Calculated properties

When WPtAg [P4/nmm] is calculated with PBEsol (remark: without LO-TO splitting), the highest phonon wavenumber at q = 0 (without LO–TO splitting) is 220 cm⁻¹.
We ran optPBE-vdW on RuPtO4 [Cmmm] (at 4 GPa) (remark: without LO-TO splitting) and found that its highest phonon wavenumber at q = 0 (without LO–TO splitting) is 714 cm⁻¹.
When W$_3$Se$_4$Te$_2$ [P$\bar{3}$m1] (constrained to the Zr$_3$Se$_4$Te$_2$ lattice) is calculated with r2SCAN+rVV10 (remark: without LO-TO splitting), the highest phonon wavenumber at q = 0 (without LO–TO splitting) is 196 cm⁻¹.
When LiTl2AlCl6 [#225] is calculated with PBEsol (remark: without LO-TO splitting), the highest phonon wavenumber at q = 0 (without LO–TO splitting) is 356 cm⁻¹.
When Ca$_2$In$_3$GaTe$_8$ [Pm] (+3.6% biaxial strain parallel to (010), zero out-of-plane strain) is calculated with PBEsol (remark: without LO-TO splitting), the highest phonon wavenumber at q = 0 (without LO–TO splitting) is 200 cm⁻¹.
We ran r2SCAN on In$_7$NP$_6$ [R3m] (remark: without LO-TO splitting) and found that its highest phonon wavenumber at q = 0 (without LO–TO splitting) is 507 cm⁻¹.
We ran r2SCAN on In$_3$AlPAs$_3$ [R3m] (+3% strain applied along the [1$\bar{1}$00] axis) (remark: without LO-TO splitting) and found that its highest phonon wavenumber at q = 0 (without LO–TO splitting) is 361 cm⁻¹.
We ran PET-OMat-S (machine-learned potential) on Ta$_3$C$_2$As [P6$_3$/mmc] (remark: without LO-TO splitting) and found that its highest phonon wavenumber at q = 0 (without LO–TO splitting) is 611 cm⁻¹.
We ran PBEsol on cinnabar cadmium telluride [P3$_1$21] (+2.4% biaxial strain parallel to (10$\bar{1}$0), zero out-of-plane strain) (remark: without LO-TO splitting) and found that its highest phonon wavenumber at q = 0 (without LO–TO splitting) is 150 cm⁻¹. In experiments on unstrained CdTe (F-43m), the highest zone-centre phonon is 141 cm⁻¹ (Raman scattering).
We ran r2SCAN on Li2MgGeSe3S [P1] (remark: without LO-TO splitting) and found that its highest phonon wavenumber at q = 0 (without LO–TO splitting) is 377 cm⁻¹.
We ran PBEsol on HgIn4Bi4Se [R3m] (remark: without LO-TO splitting) and found that its highest phonon wavenumber at q = 0 (without LO–TO splitting) is 189 cm⁻¹.
We ran PBEsol on VAgAl$_2$ [P4/mmm] (remark: without LO-TO splitting) and found that its highest phonon wavenumber at q = 0 (without LO–TO splitting) is 335 cm⁻¹.
We ran PET-OMat-S (machine-learned potential) on Rh$_2$Ni$_3$ [I4/mmm] (remark: without LO-TO splitting) and found that its highest phonon wavenumber at q = 0 (without LO–TO splitting) is 254 cm⁻¹.
When Sc$_3$In$_2$GaN$_6$ [P3m1] is calculated with PBEsol (remark: without LO-TO splitting), the highest phonon wavenumber at q = 0 (without LO–TO splitting) is 663 cm⁻¹.
When Pd$_9$InSb$_2$ [P$\bar{3}$m1] (constrained to the Ni$_9$InSb$_2$ lattice) is calculated with PBEsol (remark: without LO-TO splitting), the highest phonon wavenumber at q = 0 (without LO–TO splitting) is 343 cm⁻¹.
When LaAgCuGa3 [P-6m2] is calculated with PET-MAD-S 1.6 (machine-learned potential) (remark: without LO-TO splitting), the highest phonon wavenumber at q = 0 (without LO–TO splitting) is 216 cm⁻¹.